1. h-ScN: DFT (PBEsol) theoretical smallest direct gap 1.079 eV; vs experiment: ScN (rock-salt, Fm-3m): smallest direct gap 2.1 eV
2. Ag1 Al5 Cu4 in C2/m, #12, +3.6% uniaxial strain along [010]: PBE+D3(BJ) density of states within about 0.2 eV of the Fermi level 0.222 states/eV per atom, energy relative to the unstrained cell 9.305 meV/atom, uniaxial stress, positive in tension 5.903 GPa
3. ordered Ta0.5Nb0.5P in P-6m2, #187: DFT (PBE) lowest optical phonon at the zone centre (negative if imaginary) 130.3 cm⁻¹
4. Al1 As1 Ga2 P2 in P3m1, #156: GFN1-xTB (tight binding) lowest optical phonon at the zone centre (negative if imaginary) 39.28 cm⁻¹
5. B3 Ga2 P5 in Imm2, #44, +1.2% uniaxial strain along [001]: PET-OMAD-S+D3(BJ) (machine-learned potential) energy relative to the unstrained cell 1.253 meV/atom, uniaxial stress, positive in tension 2.367 GPa
6. Nb3 S8 W1 in Imm2, #44: PBE+D3(BJ) volume 18.4 Å³/atom
7. Al1 B2 N3 in P63/mcm, #193: rev-vdW-DF2 (remark: without LO-TO splitting) top optical phonon 1188 cm-1
8. Ga2CS in R3m, +2% uniaxial strain along [0001]: MS2 mean electron mass 0.33 m_e
9. Ag in P6/mmm, #191: DFT (PBE) (remark: without LO-TO splitting) top optical phonon 161 cm-1
10. Fe2Si3 in P-4c2, +1.5% uniaxial strain along [100]: PET-OMAD-S (machine-learned potential) energy relative to the unstrained cell 0.465 meV/atom, uniaxial stress, positive in tension 2.656 GPa
11. O2 Se1 Y2 in P-3m1, #164, +2% uniaxial strain along [0001]: DFT (PBE) (remark: without LO-TO splitting) top optical phonon 437 cm-1
12. Li7 Mg1 in P-6m2, #187, +0.8% biaxial strain in the (0001) plane: DFT (PBEsol) lattice constant a 6.123 Å
13. Ca2 O6 Si1 Ti1 in P4/mmm, #123: DFT (PBE) energy of formation -2.92 eV/atom
14. Cd2SSe in P3m1, +0.8% biaxial strain in the (10-10) plane: DFT (PBE) theoretical band gap 0.58 eV
15. B1 LiCl, +2% biaxial strain in the (001) plane: DFT (PBEsol) volume 16.7 Å³/atom; vs experiment: unstrained LiCl (Fm-3m): volume 17.00 Å³/atom (diffraction)
16. bridgmanite (MgSiO3) in Pnma: DFT (LDA) volume 8.0 Å³/atom; vs experiment: volume 8.14 Å³/atom (298 K, diffraction)
17. Ag3 Ni3 Sn2 in P4mm, #99, +1.5% shear strain between [110] and [001]: DFT (r2SCAN) theoretical band gap 0.00 eV
18. cubic Mg2Ge, at 3 GPa: PET-OMAD-S (machine-learned potential) volume 20.3 Å³/atom
19. Hf3 N6 Ti2 W1 in Pm, #6: PET-OMat-S (machine-learned potential) bulk modulus 266 GPa
20. Al1 Au1 Cd1 O4 in R3m, #160, on the lattice of ZnAuAlO4: DFT (PBEsol) density of states within about 0.2 eV of the Fermi level 0.245 states/eV per atom
21. Pb2InNbO6 in Amm2: MACE-MPA-0 (machine-learned potential) energy of formation -1.90 eV/atom
22. Ge2Ga2Te5 in P-3m1, -2.4% biaxial strain in the (0001) plane: BLYP (remark: doubtful: the k-mesh, or the interpolation on it, may be too coarse) density of states within about 0.2 eV of the Fermi level 0.427 states/eV per atom
23. ordered Sn0.5Ge0.5Se in Pmc21, #26, +0.5% biaxial strain in the (001) plane: DFT (LDA) volume 23.9 Å³/atom
24. ordered CsI0.5Br0.5 in Fm-3m, #225: DFT (r2SCAN) lowest optical phonon at the zone centre (negative if imaginary) 52.69 cm⁻¹